1. CO2 (P4_2/mnm), pressurized to 2 GPa: LDA cell volume per atom 11 Å3/atom; vs lab value: CO2 (Pa-3) at ambient pressure: volume 14.82 Å³/atom (150 K, diffraction)
2. SnCd4S3Se2 (I4/mmm), pressurized to 1 GPa: r2SCAN cell volume per atom 22 Å3/atom
3. Ga3Ba3Si2SbO14 (P321): PBEsol cell volume per atom 14 Å3/atom
4. Mg2ZnBN3 (P63/mmc), -1.5% biaxial strain in the (0001) plane: HSE06 cell volume per atom 12 Å3/atom
5. chalcopyrite AlCuS2: PET-MAD-S 1.6 (machine-learned potential) cell volume per atom 18 Å3/atom; vs lab value: volume 18.38 Å³/atom (diffraction)
6. CaAg2SiS4 (Pmn2_1), ε_biax = -1.5% in the (001) plane: SevenNet-0 (machine-learned potential) cell volume per atom 24 Å3/atom
7. Ga3PdPt2LaCa2 (Amm2), pressurized to 3 GPa: rVV10 cell volume per atom 21 Å3/atom
8. IrTi5 (C2/m): PBEsol cell volume per atom 16 Å3/atom
9. TaW5Cr (Fmm2): GAM cell volume per atom 16 Å3/atom
10. CoLa2SiGe (Cm): r2SCAN cell volume per atom 23 Å3/atom
11. Ni3Cu7 (C2/m), +1% biaxial strain in the (010) plane: EAM (force field) cell volume per atom 12 Å3/atom
12. In2Ca2SrAs4 (P-1), ordered variant in P-1: PBEsol cell volume per atom 28 Å3/atom
13. Al7P2N3Sb2 (Cm): r2SCAN cell volume per atom 17 Å3/atom
14. NiRh5 (P-3m1): PBEsol cell volume per atom 13 Å3/atom
15. CS2 (P4_2/mnm): r2SCAN+rVV10 cell volume per atom 26 Å3/atom
16. Ag3Pt2 (I4/mmm): LDA cell volume per atom 15 Å3/atom